Within DFT (PBEsol), HgPb2Br4 (#12) (remark: without LO-TO splitting) is found to have an ω_max(Γ) of 123 cm-1.
Within DFT (PBEsol), platinum manganese (MnPt) (#51) (remark: not the ground state; without LO-TO splitting) is found to have an ω_max(Γ) of 237 cm-1.
Hf3GeO8 (#215) was studied in PET-OMAD-S (machine-learned potential) (remark: without LO-TO splitting), where its ω_max(Γ) equals 730 cm-1.
Within optPBE-vdW, PdAlSb (#216) (remark: without LO-TO splitting) is found to have an ω_max(Γ) of 183 cm-1.
Within PET-OMat-S (machine-learned potential), ordered Mg0.2Cd0.8Te (#119) (biaxially strained by -2% in the (001) plane) (remark: without LO-TO splitting) is found to have an ω_max(Γ) of 267 cm-1.
Cd4HgTe5 (Imm2) was studied in PET-MAD-S 1.6 (machine-learned potential) (remark: without LO-TO splitting), where its ω_max(Γ) equals 148 cm-1.
Within SevenNet-0 (machine-learned potential), CaMgLuWO6 (#8) (fixed CaMgScWO6 cell) (remark: without LO-TO splitting) is found to have an ω_max(Γ) of 808 cm-1.
BaAs2O4 (#166) was studied in SevenNet-0+D3(BJ) (machine-learned potential) (remark: without LO-TO splitting), where its ω_max(Γ) equals 759 cm-1.
Nb2CrZn (#123) (fixed Nb2MoZn cell) was studied in DFT (PBEsol) (remark: without LO-TO splitting), where its ω_max(Γ) equals 250 cm-1.
Cd2P2O7 (C2/m) was studied in MACE-MPA-0 (machine-learned potential) (remark: without LO-TO splitting), where its ω_max(Γ) equals 1029 cm-1.
Within DFT (PBEsol), Y3AgZn3Si2 (#189) (remark: without LO-TO splitting) is found to have an ω_max(Γ) of 313 cm-1.
Within DFT (PBEsol), ordered Cs0.6Li0.4I (#44) (remark: without LO-TO splitting) is found to have an ω_max(Γ) of 316 cm-1.
Sn2Si2Ge (R3m) (-0.8% uniaxial strain along [0001]) was studied in DFT (PBEsol) (remark: without LO-TO splitting), where its ω_max(Γ) equals 397 cm-1.
Within rVV10, selenium dioxide (SeO2) (#41) (remark: without LO-TO splitting) is found to have an ω_max(Γ) of 831 cm-1.
Within HSE06 hybrid DFT, Mg2InN (R-3m) (remark: without LO-TO splitting) is found to have an ω_max(Γ) of 500 cm-1.
Within HSE06+D3, SrO4Br2 (#68) (remark: without LO-TO splitting) is found to have an ω_max(Γ) of 787 cm-1.
indium monosulfide (InS) (#58) (biaxially strained by -1.5% in the (010) plane) was studied in r2SCAN meta-GGA (remark: without LO-TO splitting), where its ω_max(Γ) equals 337 cm-1. When unstrained InS (Pnnm) is measured, the highest zone-centre phonon is 317.6 cm⁻¹ (single crystal, 300 K, Raman scattering).
Ti2ZrNi (#123) was studied in HSE06 hybrid DFT (remark: without LO-TO splitting), where its ω_max(Γ) equals 257 cm-1.
LaTiBiO6 (P312) was studied in r2SCAN meta-GGA (remark: without LO-TO splitting), where its ω_max(Γ) equals 643 cm-1.
BaLaPd2P2 (#164) was studied in DFT (PBEsol) (remark: without LO-TO splitting), where its ω_max(Γ) equals 291 cm-1.
rubidium orthovanadate (Rb3VO4) (#215) was studied in vdW-DF (remark: without LO-TO splitting), where its ω_max(Γ) equals 771 cm-1.
Within PET-OMat-S (machine-learned potential), Pb2SnSTe2 (#156) (biaxially strained by -1.6% in the (0001) plane) (remark: without LO-TO splitting) is found to have an ω_max(Γ) of 171 cm-1.
Within PET-OMat-S (machine-learned potential), Ga (Cmcm) (at 12 GPa) (remark: without LO-TO splitting) is found to have an ω_max(Γ) of 227 cm-1. Experiment gives Ga (Cmce) at ambient pressure a highest zone-centre phonon of 246 cm⁻¹ (Raman scattering).
CaScPt2Zn (I-4m2) was studied in SevenNet-0 (machine-learned potential) (remark: without LO-TO splitting), where its ω_max(Γ) equals 227 cm-1.
Within HSE06+D3(BJ), TiF2Cl2 (#13) (P = 4.5 GPa) (remark: without LO-TO splitting) is found to have an ω_max(Γ) of 611 cm-1.
In2CH2 (#164) was studied in r2SCAN meta-GGA (remark: without LO-TO splitting), where its ω_max(Γ) equals 1802 cm-1.
Within SevenNet-l3i5 (machine-learned potential), ZrNbVN3 (P-3m1) (remark: without LO-TO splitting) is found to have an ω_max(Γ) of 894 cm-1.
Within DFT (PBEsol), Sr2LaTaSe6 (#148) (fixed Ba2LaTaSe6 cell) (remark: without LO-TO splitting) is found to have an ω_max(Γ) of 233 cm-1.
Within DFT (PBEsol), Li5PS (#123) (uniaxial [001] strain of +1.6%) (remark: without LO-TO splitting) is found to have an ω_max(Γ) of 476 cm-1.
Within SevenNet-0 (machine-learned potential), perovskite strontium ferrate(IV) (ε_biax = +3% in the (110) plane, all other strains zero) (remark: without LO-TO splitting) is found to have an ω_max(Γ) of 445 cm-1. When unstrained SrFeO3 (cubic perovskite, Pm-3m) is measured, the highest zone-centre phonon is 559 cm⁻¹ (300 K, far-infrared ellipsometry).
Within PET-OMat-S (machine-learned potential), CePdP (P63/mmc) (remark: without LO-TO splitting) is found to have an ω_max(Γ) of 294 cm-1.
AgIn3As2S2 (#115) (P = 1.5 GPa) was studied in HSE06 hybrid DFT (remark: without LO-TO splitting), where its ω_max(Γ) equals 300 cm-1.